crystal  space group  system  method  remark  result  experiment
LuPb2SbO6  P4/mmm  -  DFT (PBEsol)  doubtful  directionally averaged hole effective mass (harmonic mean) 0.797 m_0  -
Pb4S2SeTe  Pm  +1.5% biaxial strain in the (100) plane  LDA (VWN)  doubtful: the gap is so narrow that the bands may be inverted  electron effective mass m* 0.31 m_0  -
CsCl-type RuAl  -  +2% biaxial strain in the (111) plane  DFT (r2SCAN)  -  theoretical band-gap energy 0.0 eV  unstrained RuAl (Pm-3m): band gap 0 eV (metallic, no gap)
SrPbZr₂O₆  P4/mmm  -  DFT (PBE)  -  atomic volume 15 Å3/atom  -
Co8Ni4As4P  I4/m  -  DFT (PBE)  -  lattice parameter along the a axis 8.706 angstrom; lattice constant c 5.242 angstrom  -
SnBi₂Te₄  I4̄m2  +0.5% uniaxial strain along [001]  MACE-MPA-0 (machine-learned potential)  -  atomic volume 36 Å3/atom  -
ZnAl2O4 spinel  Fd-3m  -1.2% biaxial strain in the (001) plane  rigid-ion Morse (force field)  -  E_strain 1.991 meV atom⁻¹; average in-plane stress (tensile positive) -2.904 GPa  -
Ta2N2PCl  Pc  +2% biaxial strain in the (010) plane  DFT (PBE)  -  atomic volume 15 Å3/atom  -
Pb2MnNiO5  Ima2  -  DFT (r2SCAN)  -  net magnetic moment μ 0.6 Bohr magnetons per atom  -
body-centered cubic Mg  -  -  DFT (PBEsol)  -  mass per unit volume 1.791 g/cm³; mean NN distance 3.082 angstrom; lattice parameter along the a axis 3.559 angstrom; mean distance between the magnesium site and the 8 closest atoms 3.082 angstrom  Mg (P63/mmc): density 1746 kg/m³, or 1.746 g/cm³ (293 K)
β-Li₃PO₄  -  -  DFT (PBEsol)  -  atomic volume 10 Å3/atom  volume 9.72 Å³/atom (diffraction)
Ti4Si3Ge  P2/m  -  AM05  doubtful: it includes the strain energy of another functional's geometry  ΔHf -0.6 eV/atom  -
NaSn₂  Fmmm  -  PBE+D3(BJ)  -  ΔHf -0.2 eV/atom  NaSn2 (phase not stated): formation enthalpy -20 kcal/mol (298 K)
BaSrHf₂O₆  P4/mmm  +1.6% biaxial strain in the (001) plane  DFT (PBE)  -  E_strain 7.951 meV atom⁻¹; average in-plane stress (tensile positive) 5.419 GPa  -
SiGe  Pmma  -  DFT (PBEsol)  -  bulk modulus 81 GPa  -
Ru₃Se₄  -  sheet  PW91  -  density of electronic states g(E) within roughly 0.2 eV on either side of the Fermi level 0.762 states/eV per atom  -